DFT results

Pd5Cu4Ga [P4/mmm] by r2SCAN → volume 13.4 Å³ per atom
CaAgCuF6 [P-1] by r²SCAN+U → volume 13.8 Å³ per atom
ordered SnTe0.8S0.2 [R3m] by r²SCAN+rVV10 → volume 30.1 Å³ per atom
Ag2AuV3S6 [P-62m] by r2SCAN → volume 17.3 Å³ per atom
LaCu4As2 [P42/mnm] by r2SCAN → volume 16.4 Å³ per atom
PbFe2PaO8 [I-4m2] by r²SCAN+U → volume 13.2 Å³ per atom
YTiIr2 [Fm-3m] by r2SCAN → volume 17.4 Å³ per atom
Pr2Mn3Sb4S12 [P-1] by r2SCAN → volume 22.6 Å³ per atom [measured: Pr2Mn3Sb4S12 (C2/m): volume 22.34 Å³/atom (293 K, diffraction)]
Ta2V4Co3C3 [C2/c] by r2SCAN → volume 11.4 Å³ per atom
CsH4F5 [I41/a] by r2SCAN → volume 15.5 Å³ per atom
Ca3IrGe3 [Cmcm] by r2SCAN → volume 21.8 Å³ per atom
LaYNi2Al4 [Amm2] by r2SCAN → volume 18.9 Å³ per atom
TbCo4B4 [P42/nmc] by r2SCAN → volume 9.6 Å³ per atom
CeMo2SbO9 [C2/c] by r²SCAN+U → volume 16.8 Å³ per atom
Cr2Fe3Rh4 [C2/m] by r2SCAN → volume 13.4 Å³ per atom
Pd4PtAg3 [C2/m] by r2SCAN → volume 15.7 Å³ per atom